HLE17 gives Ga2BeTe4 (space group I-4) (-1% biaxial strain parallel to (001)) a calculated electronic band gap of 1.41 eV.
DFT-r2SCAN predicts that SrMn7O12 (space group Im-3) (-3% biaxial strain in the (001) plane, other dimensions held) has an avg. NN distance rNN of 1.940 Å, a shortest Sr–neighbor distance in the first coordination shell of 2.591 Å and a largest Sr–ligand distance in the first coordination shell of 2.646 Å.
mBJ gives Al5As3Se3 (space group Pmm2) (under 2 GPa) (remark: doubtful) an electron effective mass m* of 0.37 mₑ.
SCAN gives Rb2CsPO4 (space group I-42m) an electron effective mass m* of 0.46 mₑ.
optB88-vdW+SOC predicts that Heusler GaMnCo2 (space group Fm-3m) has a net spin moment of 1.01 μB per atom. Experiment gives GaMnCo2 (Fm-3m) a saturation moment per atom of 1 μB (L21 full Heusler, single crystal, SQUID magnetometry).
AM05 gives BiNa5O5 (space group C2/m) (remark: doubtful: it includes the strain energy of another functional's geometry) a formation energy per atom of -1.34 eV per atom.
SOGGA11 predicts that Ni2Ag7 (space group I4/mmm) (initialized in the I4/mmm phase) has a calculated electronic band gap of 0.00 eV.
DFT-HSE06 predicts that Cd3MgO4 (space group Pmmm) has a V/N of 12.3 Å^3/atom.
DFT-r2SCAN gives MnNa2F6 (space group P-31m) (AFM, alternating (0001) planes) a V/N of 12.2 Å^3/atom.
DFT-r2SCAN predicts that FeMnLa3Sb3O14 (space group R-3m) has a formation energy per atom of -2.48 eV per atom.
DFT-HSE06 gives CdCu2GeS2Te2 (space group Fmm2) (under uniaxial strain of -0.75% in the [001] direction) a calculated direct band gap of 0.865 eV.
DFT-HSE06 predicts that GaSrF5 (space group Immm) has a calculated direct band gap of 8.275 eV.